Relaxed structures from a DFT study of Ir on Sb's site in Sb2S3 (Pnma)

They can include metastable forms and reference structures, such as a clean host or a free molecule. Learned potentials proposed many of the starting structures, and made any amorphous part.

A periodic cell (1 Ir, 36 S and 23 Sb atoms, charge +2), relaxed in DD-RSH-CAM with forces of up to 0.11 eV/Å left:
60
Lattice="0 0 -11.2231 0 -11.4668 0 -11.522 0 0" pbc="T T T"
Sb -9.605 -6.833 -10.585
Sb -1.877 -6.82 -10.589
Sb -5.742 -6.935 -10.469
S -5.834 -1.423 -10.158
S -9.64 -1.428 -10.144
S -1.992 -1.418 -10.14
S -9.813 -9.257 -9.823
S -1.646 -9.239 -9.807
S -5.757 -9.256 -9.565
Sb -7.728 -2.515 -8.901
Sb -3.893 -2.497 -8.9
Sb -0.046 -2.469 -8.877
S -11.485 -6.304 -8.792
S -7.705 -6.455 -8.747
S -3.8 -6.45 -8.75
Sb -11.494 -8.281 -7.258
S -7.708 -0.562 -7.331
S -3.886 -0.552 -7.335
S -0.03 -0.524 -7.323
Sb -7.669 -8.38 -7.149
Sb -3.808 -8.382 -7.141
S -5.782 -3.46 -6.586
S -9.638 -3.441 -6.598
S -1.944 -3.442 -6.61
S -5.735 -7.304 -5.955
S -9.579 -7.245 -5.974
S -1.878 -7.227 -6
Sb -9.634 -1.204 -5.61
Sb -5.796 -1.214 -5.613
Sb -1.959 -1.21 -5.609
Sb -3.846 -4.554 -4.855
Sb -7.698 -4.551 -4.849
Sb -0.006 -4.543 -4.842
S -11.514 -10.049 -4.455
S -7.699 -10.078 -4.397
S -3.779 -10.056 -4.437
S -7.706 -2.321 -3.865
S -3.858 -2.326 -3.866
S -0.031 -2.31 -3.859
Sb -9.613 -8.863 -3.273
Sb -5.746 -8.916 -3.267
Sb -1.885 -8.855 -3.301
S -9.614 -5.186 -3.108
S -5.779 -5.218 -3.13
S -1.931 -5.201 -3.107
S -5.697 -10.914 -1.712
S -9.847 -10.74 -1.555
Sb -9.598 -3.209 -1.57
Sb -5.764 -3.247 -1.58
Sb -1.931 -3.225 -1.58
S -1.662 -10.722 -1.537
S -7.65 -7.994 -1.057
S -3.822 -7.955 -1.037
S -11.502 -7.914 -1.02
S -11.519 -4.276 -0.303
S -7.683 -4.3 -0.305
S -3.847 -4.308 -0.302
Sb -7.693 -10.217 -0.051
Sb -3.757 -10.18 -0.056
Ir -11.499 -9.951 -0.081

A periodic cell (1 Ir, 36 S and 23 Sb atoms), relaxed in DD-RSH-CAM with forces of up to 0.11 eV/Å left:
60
Lattice="0 0 -11.2231 0 -11.4668 0 -11.522 0 0" pbc="T T T"
Sb -3.49 -10.352 -11.218
Sb -1.68 -6.983 -10.639
Sb -9.473 -6.91 -10.627
Sb -5.564 -7.034 -10.479
S -10.421 -0.867 -10.54
S -2.204 -1.496 -10.131
S -5.833 -1.556 -9.989
S -1.452 -9.364 -9.826
S -9.618 -9.245 -9.806
S -5.633 -9.236 -9.441
Sb -0.125 -2.278 -9.035
S -3.6 -6.465 -8.789
S -11.388 -6.323 -8.846
S -7.608 -6.35 -8.814
Sb -3.948 -2.683 -8.83
Sb -7.657 -2.516 -8.584
Sb -7.561 -8.289 -7.266
S -3.933 -0.647 -7.31
S -7.904 -0.45 -7.295
S -0.165 -0.493 -7.262
Sb -3.698 -8.355 -7.196
Sb -11.38 -8.237 -7.205
S -6.083 -3.351 -6.768
S -9.734 -3.461 -6.463
S -2 -3.499 -6.505
S -5.622 -7.303 -6.01
S -1.788 -7.194 -5.964
S -9.471 -7.139 -5.988
Sb -5.909 -1.156 -5.571
Sb -2.095 -1.214 -5.588
Sb -9.814 -1.181 -5.519
Sb -0.12 -4.524 -4.878
Sb -7.896 -4.572 -4.703
Sb -3.912 -4.643 -4.685
S -3.656 -10.141 -4.459
S -11.383 -9.969 -4.539
S -7.62 -10.039 -4.525
S -4.083 -2.318 -3.943
S -7.765 -2.291 -3.809
S -0.128 -2.328 -3.783
Sb -9.482 -8.87 -3.289
Sb -5.639 -9.083 -3.224
Sb -1.768 -8.988 -3.216
S -9.699 -5.159 -3.023
S -5.86 -5.213 -2.991
S -2.091 -5.177 -3.049
S -5.643 -11.055 -1.771
S -9.589 -10.787 -1.678
S -1.471 -10.897 -1.56
Sb -9.739 -3.074 -1.581
Sb -5.879 -3.216 -1.482
Sb -2.064 -3.163 -1.471
S -11.387 -8.025 -1.07
S -7.48 -8.085 -1.03
S -3.714 -8.124 -1.016
S -0.123 -4.248 -0.352
S -7.836 -4.163 -0.256
S -3.923 -4.32 -0.229
Sb -7.572 -10.341 -0.058
Ir -11.244 -10.113 -0.108

A periodic cell (1 Ir, 36 S and 23 Sb atoms, charge -1, net moment 1 μB), relaxed in DD-RSH-CAM with forces of up to 0.11 eV/Å left:
60
Lattice="0 0 -11.2231 0 -11.4668 0 -11.522 0 0" pbc="T T T"
Sb -1.686 -6.941 -10.657
Sb -9.489 -6.891 -10.618
S -10.514 -0.797 -10.607
Sb -5.579 -7.014 -10.467
S -2.261 -1.48 -10.095
S -5.885 -1.514 -10.039
S -1.478 -9.328 -9.842
S -9.641 -9.235 -9.817
S -5.642 -9.228 -9.442
Sb -0.135 -2.239 -9.065
Sb -7.81 -2.56 -8.868
S -3.616 -6.453 -8.776
S -7.617 -6.363 -8.795
S -11.396 -6.325 -8.839
Sb -4.033 -2.66 -8.83
Sb -7.563 -8.315 -7.27
S -3.966 -0.66 -7.266
S -7.792 -0.612 -7.285
S -0.128 -0.484 -7.251
Sb -11.386 -8.255 -7.207
Sb -3.702 -8.35 -7.195
S -9.704 -3.489 -6.478
S -5.881 -3.493 -6.472
S -1.995 -3.492 -6.502
S -5.63 -7.306 -6.007
S -9.475 -7.159 -6.002
S -1.785 -7.189 -5.976
Sb -9.73 -1.209 -5.586
Sb -2.071 -1.233 -5.563
Sb -5.889 -1.24 -5.516
Sb -7.863 -4.563 -4.766
Sb -3.991 -4.582 -4.775
Sb -0.15 -4.552 -4.792
S -3.654 -10.112 -4.454
S -7.637 -10.025 -4.521
S -11.393 -9.942 -4.534
S -7.784 -2.327 -3.769
S -3.946 -2.332 -3.801
S -0.1 -2.331 -3.76
Sb -9.486 -8.837 -3.303
Sb -5.65 -9.066 -3.224
Sb -1.779 -8.937 -3.231
S -9.705 -5.182 -3.013
S -5.851 -5.217 -3.019
S -2.032 -5.199 -3.024
S -5.657 -11.039 -1.776
S -9.613 -10.748 -1.689
S -1.495 -10.852 -1.58
Sb -9.727 -3.131 -1.589
Sb -5.841 -3.229 -1.509
Sb -2.018 -3.21 -1.52
S -11.403 -7.963 -1.072
S -7.486 -8.068 -1.03
S -3.729 -8.096 -1.019
S -7.784 -4.212 -0.264
S -0.072 -4.236 -0.265
S -3.918 -4.316 -0.233
Sb -7.595 -10.327 -0.066
Ir -11.281 -10.078 -0.125
Sb -3.502 -10.331 -0.004

A periodic cell (1 Ir, 36 S and 23 Sb atoms, charge -2), relaxed in DD-RSH-CAM:
60
Lattice="0 0 -11.2231 0 -11.4668 0 -11.522 0 0" pbc="T T T"
Sb -1.764 -6.943 -10.707
S -10.469 -0.723 -10.739
Sb -9.545 -6.875 -10.648
Sb -5.621 -7.042 -10.527
S -2.325 -1.437 -10.216
S -6.07 -1.533 -10.026
S -1.515 -9.334 -9.892
S -9.699 -9.226 -9.872
S -5.708 -9.23 -9.451
Sb -11.126 -2.316 -9.07
Sb -4.069 -2.601 -9.002
S -11.44 -6.327 -8.871
S -3.651 -6.467 -8.816
S -7.682 -6.378 -8.831
Sb -7.969 -2.784 -8.703
Sb -7.595 -8.321 -7.303
S -7.809 -0.714 -7.278
S -3.931 -0.661 -7.285
Sb -3.736 -8.35 -7.226
Sb -11.422 -8.241 -7.223
S -11.457 -0.558 -7.238
S -5.806 -3.548 -6.393
S -1.96 -3.549 -6.45
S -9.641 -3.51 -6.34
S -5.663 -7.292 -6.053
S -1.825 -7.171 -6.001
S -9.513 -7.146 -6.031
Sb -2 -1.272 -5.617
Sb -5.801 -1.274 -5.537
Sb -9.653 -1.192 -5.516
Sb -7.773 -4.586 -4.678
Sb -3.911 -4.567 -4.696
Sb -0.157 -4.568 -4.667
S -7.679 -9.998 -4.558
S -11.439 -9.898 -4.558
S -3.693 -10.099 -4.483
S -3.886 -2.29 -3.771
S -7.687 -2.359 -3.678
S -0.083 -2.32 -3.707
Sb -9.521 -8.78 -3.36
Sb -1.838 -8.899 -3.259
Sb -5.684 -9.073 -3.229
S -9.669 -5.189 -2.952
S -5.78 -5.206 -2.927
S -1.999 -5.156 -2.909
S -5.711 -11.06 -1.813
S -9.655 -10.701 -1.765
S -1.544 -10.841 -1.63
Sb -9.695 -3.104 -1.582
Sb -5.84 -3.179 -1.45
Sb -2.001 -3.091 -1.355
S -7.519 -8.06 -1.059
S -11.467 -7.924 -1.135
S -3.771 -8.093 -1.042
Ir -11.33 -10.048 -0.199
S -3.901 -4.311 -0.187
S -11.521 -4.193 -0.207
S -7.779 -4.203 -0.228
Sb -7.668 -10.337 -0.099
Sb -3.518 -10.403 -0.011

A periodic cell (1 Ir, 36 S and 23 Sb atoms, charge -3, net moment 1 μB), relaxed in DD-RSH-CAM with forces of up to 0.10 eV/Å left:
60
Lattice="0 0 -11.2231 0 -11.4668 0 -11.522 0 0" pbc="T T T"
S -10.494 -0.76 -10.781
Sb -1.793 -6.986 -10.686
Sb -9.56 -6.893 -10.675
Sb -5.653 -7.08 -10.461
S -2.317 -1.455 -10.202
S -9.721 -9.269 -9.979
S -6.044 -1.539 -10.012
S -1.515 -9.375 -9.915
S -5.8 -9.28 -9.475
Sb -11.11 -2.321 -9.06
Sb -4.053 -2.628 -8.989
S -11.404 -6.353 -8.889
S -3.656 -6.499 -8.816
S -7.771 -6.416 -8.834
Sb -7.975 -2.767 -8.703
S -7.783 -0.702 -7.277
S -3.908 -0.683 -7.279
S -11.432 -0.548 -7.256
Sb -7.852 -8.318 -7.199
Sb -11.292 -8.24 -7.185
Sb -3.714 -8.321 -7.077
S -1.927 -3.552 -6.458
S -5.798 -3.55 -6.381
S -9.621 -3.489 -6.335
S -1.791 -7.152 -5.97
S -5.52 -7.211 -5.926
S -9.567 -6.994 -5.93
Sb -1.988 -1.293 -5.591
Sb -5.753 -1.28 -5.513
Sb -9.627 -1.164 -5.538
Sb -7.774 -4.571 -4.681
Sb -3.925 -4.612 -4.697
Sb -0.173 -4.562 -4.66
S -7.702 -9.966 -4.572
S -11.439 -9.88 -4.579
S -3.691 -10.121 -4.527
S -3.861 -2.287 -3.776
S -7.669 -2.346 -3.669
S -0.075 -2.31 -3.704
Sb -5.676 -9.032 -3.301
Sb -1.853 -8.879 -3.305
Sb -9.536 -8.77 -3.312
S -9.653 -5.179 -2.948
S -5.767 -5.199 -2.921
S -1.986 -5.153 -2.906
S -5.682 -11.034 -1.87
S -9.667 -10.729 -1.81
S -1.605 -10.851 -1.682
Sb -9.686 -3.097 -1.583
Sb -5.82 -3.165 -1.445
Sb -1.988 -3.075 -1.328
S -11.512 -7.95 -1.202
S -7.507 -8.074 -1.115
S -3.79 -8.081 -1.017
Ir -11.347 -10.071 -0.259
S -3.888 -4.317 -0.189
S -11.507 -4.201 -0.218
S -7.761 -4.191 -0.234
Sb -7.642 -10.332 -0.11
Sb -3.56 -10.4 -0.049

A periodic cell (1 Ir, 36 S and 23 Sb atoms, charge -4), relaxed in DD-RSH-CAM:
60
Lattice="0 0 -11.2231 0 -11.4668 0 -11.522 0 0" pbc="T T T"
Sb -9.55 -6.888 -10.758
S -10.515 -0.78 -10.825
Sb -1.786 -7.02 -10.667
Sb -5.642 -7.11 -10.446
S -2.312 -1.451 -10.165
S -9.74 -9.282 -10.098
S -6.031 -1.522 -9.989
S -1.511 -9.416 -9.947
S -5.813 -9.326 -9.53
Sb -11.101 -2.3 -9.054
Sb -4.048 -2.628 -8.966
S -7.834 -6.452 -8.876
S -11.323 -6.425 -8.92
S -3.678 -6.488 -8.805
Sb -7.964 -2.755 -8.69
Sb -10.982 -8.373 -7.309
S -7.774 -0.69 -7.27
S -11.403 -0.53 -7.263
Sb -8.039 -8.329 -7.204
S -3.896 -0.689 -7.245
Sb -3.746 -8.187 -6.895
S -5.795 -3.548 -6.355
S -1.905 -3.547 -6.448
S -9.615 -3.48 -6.325
S -1.92 -7.067 -5.768
S -9.57 -6.931 -5.834
S -5.526 -7.047 -5.747
Sb -9.611 -1.145 -5.557
Sb -5.71 -1.289 -5.456
Sb -2.008 -1.306 -5.534
Sb -3.946 -4.707 -4.725
Sb -7.787 -4.566 -4.665
S -7.717 -9.968 -4.577
S -11.447 -9.893 -4.6
Sb -0.207 -4.575 -4.647
S -3.724 -10.117 -4.548
S -3.845 -2.278 -3.781
S -0.076 -2.318 -3.691
S -7.657 -2.338 -3.639
Sb -1.861 -8.835 -3.393
Sb -5.694 -9.002 -3.318
Sb -9.551 -8.783 -3.324
S -9.646 -5.181 -2.931
S -5.76 -5.191 -2.898
S -1.986 -5.145 -2.875
S -5.681 -11.042 -1.914
S -9.675 -10.759 -1.856
S -1.639 -10.881 -1.745
Sb -9.683 -3.094 -1.59
Sb -5.801 -3.152 -1.447
Sb -1.976 -3.068 -1.324
S -7.496 -8.099 -1.171
S -0.033 -7.963 -1.242
S -3.788 -8.068 -1.018
Ir -11.364 -10.1 -0.325
Sb -7.605 -10.353 -0.159
S -3.876 -4.303 -0.169
S -11.504 -4.202 -0.211
S -7.744 -4.157 -0.227
Sb -3.548 -10.412 -0.104

A periodic cell (1 Ir, 36 S and 23 Sb atoms, charge +1, net moment 1 μB), relaxed in DD-RSH-CAM with forces of up to 0.14 eV/Å left:
60
Lattice="0 0 -11.2231 0 -11.4668 0 -11.522 0 0" pbc="T T T"
Sb -3.446 -10.349 -11.205
Sb -1.656 -6.999 -10.635
Sb -9.447 -6.887 -10.586
Sb -5.544 -7.006 -10.468
S -10.391 -0.88 -10.532
S -2.21 -1.491 -10.151
S -5.873 -1.514 -10.021
S -1.425 -9.381 -9.804
S -9.584 -9.283 -9.828
S -5.683 -9.278 -9.522
Sb -0.134 -2.273 -9.034
S -3.64 -6.524 -8.768
S -11.365 -6.376 -8.813
S -7.581 -6.38 -8.782
Sb -3.98 -2.647 -8.844
Sb -7.698 -2.477 -8.612
S -3.955 -0.623 -7.318
S -0.18 -0.484 -7.267
S -7.928 -0.429 -7.295
Sb -11.373 -8.297 -7.173
Sb -7.571 -8.314 -7.198
Sb -3.698 -8.404 -7.145
S -6.115 -3.342 -6.803
S -9.75 -3.463 -6.478
S -2.021 -3.495 -6.533
S -5.615 -7.32 -5.972
S -9.47 -7.161 -5.968
S -1.793 -7.239 -5.975
Sb -5.932 -1.162 -5.592
Sb -2.112 -1.223 -5.6
Sb -9.833 -1.188 -5.527
Sb -0.139 -4.514 -4.898
Sb -7.908 -4.559 -4.722
Sb -3.944 -4.634 -4.686
S -11.37 -9.98 -4.509
S -7.604 -10.011 -4.504
S -3.668 -10.144 -4.413
S -4.095 -2.313 -3.949
S -7.782 -2.289 -3.812
S -0.153 -2.329 -3.792
Sb -9.474 -8.831 -3.285
Sb -5.629 -9.012 -3.242
Sb -1.754 -8.974 -3.181
S -2.111 -5.194 -3.071
S -9.714 -5.169 -3.049
S -5.876 -5.217 -3.003
S -5.657 -11.005 -1.757
S -9.579 -10.774 -1.662
Sb -9.744 -3.105 -1.589
S -1.439 -10.894 -1.548
Sb -5.894 -3.227 -1.485
Sb -2.076 -3.195 -1.483
S -11.363 -8.013 -1.05
S -7.491 -7.978 -1.095
S -3.685 -8.119 -1.002
S -0.133 -4.266 -0.35
S -7.843 -4.187 -0.254
S -3.945 -4.327 -0.221
Sb -7.459 -10.198 -0.102
Ir -11.17 -10.113 -0.1

A periodic cell (1 Ir, 36 S and 23 Sb atoms, charge +2), relaxed in DD-RSH-CAM with forces of up to 0.12 eV/Å left:
60
Lattice="0 0 -11.2231 0 -11.4668 0 -11.522 0 0" pbc="T T T"
Sb -3.176 -10.338 -11.151
Sb -1.353 -7.043 -10.598
Sb -5.285 -6.985 -10.468
Sb -9.152 -6.919 -10.511
S -10.391 -1.026 -10.412
S -6.63 -0.947 -10.443
S -2.309 -1.566 -10.08
S -9.209 -9.411 -9.831
S -1.177 -9.442 -9.747
S -5.583 -9.293 -9.579
Sb -8.376 -1.953 -9.12
Sb -0.354 -2.428 -8.902
S -11.098 -6.496 -8.759
S -3.435 -6.543 -8.743
S -7.374 -6.377 -8.728
Sb -4.12 -2.542 -8.621
S -0.309 -0.507 -7.303
S -4.291 -0.444 -7.346
S -8.139 -0.336 -7.274
Sb -7.386 -8.34 -7.165
Sb -11.165 -8.414 -7.105
Sb -3.508 -8.428 -7.142
S -2.408 -3.358 -6.947
S -9.921 -3.473 -6.56
S -6.183 -3.441 -6.641
S -1.584 -7.355 -5.951
S -5.407 -7.346 -5.944
S -9.305 -7.225 -5.905
Sb -2.388 -1.183 -5.652
Sb -10.048 -1.207 -5.573
Sb -6.217 -1.219 -5.595
Sb -8.085 -4.461 -5.016
Sb -4.253 -4.567 -4.775
Sb -0.338 -4.587 -4.746
S -7.388 -9.959 -4.482
S -11.161 -10.044 -4.418
S -3.453 -10.157 -4.322
S -4.179 -2.264 -3.926
S -0.468 -2.286 -3.934
S -7.994 -2.32 -3.819
Sb -5.417 -8.934 -3.229
Sb -9.255 -8.847 -3.242
S -10.003 -5.188 -3.157
Sb -1.525 -8.989 -3.114
S -6.023 -5.221 -3.119
S -2.262 -5.205 -3.068
S -5.523 -10.927 -1.744
Sb -9.946 -3.159 -1.656
Sb -6.08 -3.203 -1.665
S -1.195 -10.917 -1.464
S -9.257 -10.82 -1.531
Sb -2.248 -3.24 -1.495
S -7.274 -7.876 -1.149
S -11.11 -8.102 -0.985
S -3.455 -8.108 -0.965
S -8.037 -4.17 -0.384
S -0.265 -4.26 -0.291
S -4.181 -4.242 -0.262
Sb -7.208 -10.12 -0.134
Ir -10.897 -10.177 -0.012

A periodic cell (36 S and 24 Sb atoms), relaxed in HSE06 with forces of up to 0.11 eV/Å left:
60
Lattice="0 0 -11.2231 0 -11.4668 0 -11.522 0 0" pbc="T T T"
Sb -11.51 -10.271 -11.211
Sb -7.675 -10.277 -11.215
Sb -3.832 -10.275 -11.203
Sb -5.731 -6.917 -10.454
Sb -1.895 -6.912 -10.452
Sb -9.569 -6.917 -10.45
S -9.631 -1.433 -10.113
S -5.787 -1.439 -10.105
S -1.943 -1.434 -10.115
S -9.597 -9.154 -9.472
S -5.743 -9.153 -9.466
S -1.905 -9.152 -9.468
Sb -7.708 -2.511 -8.855
Sb -0.032 -2.516 -8.893
Sb -3.87 -2.512 -8.85
S -11.512 -6.26 -8.714
S -7.661 -6.272 -8.719
S -3.821 -6.258 -8.717
S -3.849 -0.553 -7.313
S -0.02 -0.558 -7.315
S -7.703 -0.547 -7.313
Sb -11.497 -8.228 -7.179
Sb -7.655 -8.243 -7.171
Sb -3.808 -8.233 -7.183
S -5.765 -3.43 -6.574
S -1.922 -3.436 -6.55
S -9.61 -3.438 -6.55
S -9.572 -7.174 -5.916
S -5.722 -7.175 -5.911
S -1.893 -7.171 -5.913
Sb -9.625 -1.189 -5.591
Sb -5.783 -1.205 -5.572
Sb -1.93 -1.187 -5.591
Sb -0.055 -4.535 -4.852
Sb -7.739 -4.552 -4.822
Sb -3.882 -4.549 -4.804
S -7.691 -10.022 -4.523
S -3.853 -10.021 -4.518
S -0.011 -10.019 -4.51
S -7.687 -2.31 -3.846
S -3.862 -2.305 -3.839
S -0.012 -2.31 -3.848
Sb -9.609 -8.958 -3.26
Sb -5.768 -8.967 -3.267
Sb -1.931 -8.963 -3.252
S -9.603 -5.191 -3.09
S -5.761 -5.193 -3.084
S -1.933 -5.188 -3.089
S -9.592 -10.932 -1.72
S -5.757 -10.934 -1.72
S -1.916 -10.934 -1.717
Sb -9.582 -3.22 -1.563
Sb -5.745 -3.218 -1.557
Sb -1.906 -3.211 -1.562
S -11.512 -8.036 -0.979
S -7.667 -8.034 -0.967
S -3.832 -8.041 -0.972
S -11.506 -4.266 -0.294
S -7.664 -4.28 -0.293
S -3.819 -4.271 -0.294

A periodic cell (1 Ir, 36 S and 23 Sb atoms, charge -3, net moment 1 μB), relaxed in HSE06 with forces of up to 0.12 eV/Å left:
60
Lattice="0 0 -11.2231 0 -11.4668 0 -11.522 0 0" pbc="T T T"
S -10.505 -0.771 -10.806
Sb -1.806 -6.986 -10.707
Sb -9.564 -6.895 -10.664
Sb -5.659 -7.08 -10.444
S -2.326 -1.465 -10.207
S -9.736 -9.266 -9.977
S -6.041 -1.533 -10.024
S -1.526 -9.372 -9.921
S -5.803 -9.28 -9.469
Sb -4.059 -2.624 -8.99
Sb -11.063 -2.299 -9.038
S -11.425 -6.341 -8.896
S -3.674 -6.493 -8.813
S -7.787 -6.425 -8.83
Sb -7.966 -2.754 -8.693
S -7.764 -0.698 -7.273
S -3.908 -0.684 -7.279
S -11.385 -0.533 -7.259
Sb -7.887 -8.344 -7.23
Sb -11.359 -8.219 -7.199
Sb -3.72 -8.305 -7.073
S -1.904 -3.543 -6.481
S -5.795 -3.547 -6.373
S -9.602 -3.48 -6.34
S -1.761 -7.14 -5.993
S -9.598 -7.024 -5.951
S -5.41 -7.172 -5.829
Sb -1.987 -1.307 -5.588
Sb -5.731 -1.279 -5.505
Sb -9.608 -1.156 -5.541
Sb -7.786 -4.569 -4.695
Sb -3.944 -4.615 -4.701
Sb -0.197 -4.554 -4.663
S -7.698 -9.962 -4.564
S -11.455 -9.886 -4.564
S -3.7 -10.142 -4.512
S -3.842 -2.272 -3.8
S -7.658 -2.359 -3.666
S -0.069 -2.307 -3.709
Sb -5.67 -9.027 -3.307
Sb -1.859 -8.902 -3.286
Sb -9.537 -8.773 -3.311
S -9.649 -5.192 -2.965
S -5.748 -5.196 -2.935
S -1.983 -5.151 -2.912
S -5.69 -11.03 -1.859
S -9.672 -10.724 -1.808
S -1.617 -10.856 -1.667
Sb -9.681 -3.118 -1.604
Sb -5.813 -3.17 -1.448
Sb -1.976 -3.079 -1.3
S -0.008 -7.957 -1.2
S -7.527 -8.065 -1.109
S -3.802 -8.082 -1.005
Ir -11.362 -10.078 -0.251
S -3.882 -4.33 -0.192
S -11.506 -4.217 -0.232
S -7.748 -4.199 -0.247
Sb -7.646 -10.323 -0.117
Sb -3.579 -10.4 -0.036

A periodic cell (1 Ir, 36 S and 23 Sb atoms, charge -3, net moment 1 μB), relaxed in DD-RSH-CAM with forces of up to 0.30 eV/Å left:
60
Lattice="0 0 -11.2231 0 -11.4668 0 -11.522 0 0" pbc="T T T"
S -10.528 -0.767 -10.82
Sb -1.808 -6.992 -10.714
Sb -9.564 -6.901 -10.668
Sb -5.663 -7.071 -10.451
S -2.325 -1.464 -10.212
S -9.738 -9.269 -9.964
S -6.038 -1.528 -10.03
S -1.526 -9.375 -9.916
S -5.803 -9.275 -9.466
Sb -4.06 -2.627 -8.99
Sb -11.065 -2.293 -9.041
S -11.426 -6.348 -8.895
S -3.686 -6.49 -8.808
S -7.79 -6.421 -8.829
Sb -7.945 -2.758 -8.683
S -7.759 -0.686 -7.282
S -3.906 -0.681 -7.284
S -11.376 -0.526 -7.269
Sb -7.874 -8.346 -7.233
Sb -11.358 -8.224 -7.195
Sb -3.734 -8.291 -7.06
S -1.893 -3.53 -6.484
S -5.792 -3.547 -6.376
S -9.599 -3.477 -6.345
S -1.764 -7.14 -5.989
S -9.588 -7.032 -5.951
S -5.421 -7.166 -5.799
Sb -1.99 -1.296 -5.575
Sb -5.725 -1.274 -5.503
Sb -9.6 -1.149 -5.544
Sb -7.787 -4.576 -4.704
Sb -3.948 -4.633 -4.709
Sb -0.201 -4.563 -4.665
S -7.702 -9.96 -4.568
S -11.458 -9.896 -4.566
S -3.703 -10.144 -4.516
S -3.841 -2.27 -3.806
S -7.656 -2.365 -3.662
S -0.063 -2.307 -3.716
Sb -5.671 -9.03 -3.312
Sb -1.855 -8.907 -3.28
Sb -9.543 -8.77 -3.312
S -9.645 -5.194 -2.962
S -5.744 -5.199 -2.934
S -1.982 -5.152 -2.913
S -5.699 -11.032 -1.853
S -9.674 -10.728 -1.811
S -1.615 -10.864 -1.664
Sb -9.687 -3.121 -1.602
Sb -5.809 -3.171 -1.443
Sb -1.969 -3.073 -1.291
S -0.012 -7.946 -1.208
S -7.531 -8.069 -1.113
S -3.808 -8.087 -1.006
Ir -11.354 -10.057 -0.262
S -3.873 -4.333 -0.186
S -11.508 -4.225 -0.221
S -7.746 -4.2 -0.247
Sb -7.655 -10.327 -0.115
Sb -3.58 -10.408 -0.033
